First-principles data

HSE06 predicts that an In_{Rh}⁰ center in Ga4InRhY in P4/mmm (28-atom cell, from the pure elements) (remark: doubtful: it includes the strain energy of another functional's geometry) has a formation energy E_f of 4.02 eV.
BEEF-vdW gives CrMoN4V2 in P3m1 a mean density of states in a window of roughly ±0.2 eV centred on EF of 0.453 states/eV per atom.
r2SCAN predicts that Ca3MgS3O in Amm2 has a hole conductivity effective mass (directional harmonic mean) of 0.675 m_0, a Voigt–Reuss–Hill shear modulus of 37.55 GPa, a Young's modulus E in the Hill approximation of 93.59 GPa, a Poisson's ratio (Hill) of 0.246, a speed of sound (longitudinal, polycrystalline) of 6.628 km/s and a polycrystalline transverse sound velocity of 3.846 km/s.
r2SCAN predicts that CoIrPd6Zn8 in I4/mmm has a ΔHf of -0.46 eV atom⁻¹.
r2SCAN+rVV10 predicts that a Ti_{Ga}⁰ center (site 3 of 4) in Ga9Sc2Ti in P4/mmm (24-atom cell, from the pure elements) has a formation energy E_f of 0.35 eV.
HSEsol gives an AlBInP3(010) slab in Imm2 (3.7 Å film) an ionization potential of 5.29 eV.
PET-OMat-S (machine-learned potential) gives As4Ba4BiPd8Sb3 in Amm2 a bulk elastic modulus of 67 GPa.
HSE06 predicts that FeRh4Si2 in R-3m has a mean density of states in a window of roughly ±0.2 eV centred on EF of 0.231 states/eV per atom, a near-EF spin polarization of -17.07 % and a largest atomic spin magnetic moment of 3.570 Bohr magnetons.
r2SCAN+D3(BJ) predicts that an AgCu7(110) slab in P4/mmm (9.2 Å film) has a mean density of states in a window of roughly ±0.2 eV centred on EF of 0.275 states/eV per atom.
B1WC gives silver aluminum selenide in P-4m2 a volume per atom of 23.9 Å^3/atom. Measurements on AgAlSe2 (I-42d) find a volume of 23.83 Å³/atom (diffraction).
HISS predicts that magnesium orthosilicate in Fddd has a theoretical Eg of 7.13 eV. As measured, Mg2SiO4 (Pnma) has an optical gap of 8.4 eV (optical absorption and reflectivity).
LDA gives a HgLi2Se4Si(100) slab in I-42m (5.7 Å film) an electron affinity χ of 3.98 eV.
HSE06 predicts that P substituting for Se (5-fold site) in SrYAgSe3 in Cmcm (1 in 18) has a theoretical largest Eg near the Fermi energy of 1.995 eV and a theoretical HOMO-LUMO gap of 0.000 eV.
r2SCAN+rVV10 predicts that an ultrathin sheet of GeSbTe3 in P21/m (1 layer) has a mean density of states in a window of roughly ±0.2 eV centred on EF of 0.486 states/eV per atom.
PET-OMat-S (machine-learned potential) gives RhGa4 in P-421c a lowest optical-branch frequency at the BZ center (negative for an imaginary mode) of 28.96 cm-1.
SevenNet-l3i5 (machine-learned potential) predicts that a neutral Ti-on-Ta antisite in Ti2TaMo3 in P3m1 (36-atom cell, from the pure elements) has a formation energy E_f of -0.22 eV.
PBEsol predicts that a Zr_{Al} center in aluminum nitride in F-43m (1 in 27) (remark: doubtful) has a total spin moment ms of the cell of 0.333 Bohr magnetons and a largest atomic spin magnetic moment of 0.020 Bohr magnetons.
SCAN+rVV10 predicts that As5In6P in R3 has a theoretical HOMO-LUMO gap of 0.071 eV.
HSE06 gives Hf4TiZn5 in P4/mmm a volume per atom of 17.5 Å^3/atom.
r2SCAN predicts that a Mn_{Rh} center (site 1 of 2) in CoLa8Rh5 in I-4 (1 in 10) has an energy of substitution of 2.58 eV.
DD-r2SCANH predicts that a Se_{S}⁰ center in ordered ZnS0.25Se0.75 in I-42m (32-atom cell) has a theoretical largest Eg near the Fermi energy of 2.893 eV and a theoretical HOMO-LUMO gap of 2.893 eV.
r2SCAN gives an AsGaInP(010) slab in Pmm2 (10.2 Å film) an ionization potential of 5.08 eV.
HSE06 gives a V_{Al}⁰ center (site 2 of 3) in Al6CuPt in Pmmm (32-atom cell) a mean density of states in a window of roughly ±0.4 eV centred on EF of 0.328 states/eV per atom.
rev-vdW-DF2 gives Ba2SrIn in P4/mmm (remark: doubtful: it includes the strain energy of another functional's geometry) a ΔHf of -0.24 eV atom⁻¹.
r2SCAN predicts that a V_{Mo}⁰ center (site 2 of 3) in C8Hf2Mo3Ta3 in P1 (32-atom cell, from the pure elements) has a formation energy E_f of 2.36 eV.
r2SCAN predicts that Zn substituting for Pt in fluorite-type PtSn2 in Fm-3m (1 in 8) (remark: doubtful) has a mean density of states in a window of roughly ±0.4 eV centred on EF of 0.360 states/eV per atom.
PBEsol predicts that F8Zn2Zr in C2/m has a bulk elastic modulus of 70 GPa.
r2SCAN gives S substituting for N (site 1 of 2) in Zr4AlN3 in P63/mmc (1 in 18) a lattice parameter a of 3.263 angstrom, a unit-cell edge length c of 25.15 angstrom, an average bond length at the dopant site (6 nearest neighbors) of 2.522 angstrom and a change in average atomic volume of 1.930 %.
HSE06 predicts that a V_{Co}⁰ center in CoIr2Pt in R3m (36-atom cell) (remark: doubtful: the cells may be in different spin or electronic states, so their differences needn't come from the stated change) has a near-EF spin polarization of -1.66 %, a total spin moment ms of the cell of 22.16 Bohr magnetons and a largest atomic spin magnetic moment of 2.389 Bohr magnetons.
r2SCAN+D3(BJ)-ATM predicts that a Pd_{Lu} center in fergusonite lutetium niobate (1 in 4) (remark: doubtful) has a theoretical largest Eg near the Fermi energy of 1.405 eV.
SCAN predicts that Cr4MgMnSe8 in F-43m has a largest atomic spin magnetic moment of 4.356 Bohr magnetons.
PBEsol gives Pb4SSe2Te in P21/m an E_mix (ref. Pb4SSe3 and Pb4STe3, both R-3m) of 6.903 meV atom⁻¹.